DFT results

[PET-OMAD-S (machine-learned potential)] monoclinic HfO2 (space group P2_1/c, No. 14), external pressure of 6 GPa: volume = 11 Å³ per atom; vs measured: HfO2 (P21/c) at ambient pressure: volume = 11.53 Å³/atom (diffraction)
[PBE0] Se2Te (space group C2/m, No. 12), -1.5% biaxial strain parallel to (100): calculated smallest valence-to-conduction band gap at the same k-point = 2.093 eV